DFT results

We ran r2SCAN on rhombohedral YLu$_{2}$ScO$_{6}$ in R3 ((11$\bar{2}$0)-plane biaxial strain: -1%) and found that its cell parameter a is 5.619 Å, its unit-cell edge length c is 15.31 Å, its density is 6.845 g/cm³, its mean nearest-neighbor separation is 2.141 Å, its shortest Y nearest-neighbour distance is 2.175 Å and its maximum first-shell bond length around yttrium is 2.445 Å. We ran PBEsol on orthorhombic ordered Ga$_{0.2}$Al$_{0.8}$Sb in Imm2 ((100)-plane biaxial strain: -0.75%) (remark: doubtful) and found that its static dielectric constant ε$_{0}$ is 14.2. We ran r2SCAN on geversite (platinum diantimonide) and found that its bulk elastic modulus is 119 GPa. When orthorhombic lithium metasilicate in Cmc2$_{1}$ ((001) biaxial strain, ε$_{∥}$ = -3.6%, ε$_{⊥}$ = 0) is calculated with LDA, the effective mass of electrons is 0.58 m0. In experiments on unstrained LiCdPO4 (Pna21), the volume is 11.54 Å³/atom (diffraction). We ran PBE on tetragonal LiCdPO$_{4}$ in I$\bar{4}$ ((110)-plane biaxial strain: +0.8%) and found that its V/N is 13.9 A^3/atom. We ran PBEsol on trigonal LiSrLaTi$_{3}$O$_{9}$ in P3m1 and found that its directional harmonic mean hole mass ⟨1/m$_{h}$*⟩⁻¹ is 1.402 m0. When trigonal GaAlNP in P3m1 is calculated with PET-OMat-S (machine-learned potential), the V/N is 15.4 A^3/atom. As measured, unstrained Nb2O5 (orthorhombic, Pbam) has a band gap of 3.5 eV. When Nb2O5 in Pmm2 (+1.6% biaxial strain in the (010) plane) is calculated with rSCAN, the computed lowest direct bandgap is 2.464 eV. We ran PET-OMat-S (machine-learned potential) on cubic Li$_{2}$AuBi in F$\bar{4}$3m and found that its E$_{form}$ is -0.43 eV per atom. We ran MACE-MPA-0 (machine-learned potential) on tetragonal TiTaRuCo in P4mm ((110)-plane biaxial strain: +1%) and found that its elastic strain energy is 2.084 meV atom⁻¹ and its direction-averaged in-plane stress σ$_{ip}$ (positive for tension) is 2.271 GPa. When tetragonal SnZnSe$_{2}$ in P4/mmm is calculated with PBEsol, the density of states within about 0.2 eV of the Fermi energy is 0.499 states/eV per atom and the average band velocity magnitude at E$_{F}$ is 5.557 10⁵ m/s. When rhombohedral Nb$_{3}$Ta$_{3}$PtAl in R3 is calculated with PW91, the V/N is 17.5 A^3/atom. When rhombohedral ZrSi$_{4}$C$_{5}$ in R3m is calculated with PBE (remark: doubtful), the static dielectric constant ε$_{0}$ is 16.1. We ran r2SCAN on orthorhombic WGeSi in Ibam (uniaxial strain ε = +2.4% along [010]) and found that its density of states within about 0.4 eV of the Fermi energy is 0.152 states/eV per atom, its elastic strain energy is 10.17 meV atom⁻¹ and its tension-positive uniaxial stress is 9.435 GPa. When orthorhombic Ca$_{2}$FeRh$_{4}$C$_{4}$ in Fmmm is calculated with PBE, the E$_{form}$ is 0.08 eV per atom. Experiment gives Fe (Im-3m) an ordered moment of 2.18 μB (for Fe, spin moment, 3d plus 4s, neutron diffraction). We ran PBEsol on bcc iron and found that its electronic DOS g(E$_{F}$) is 0.949 states/eV per atom, its average band velocity magnitude at E$_{F}$ is 4.166 10⁵ m/s, its spin polarization ratio near the Fermi energy is 48.09 % and its maximum atom-resolved spin moment is 2.158 μB.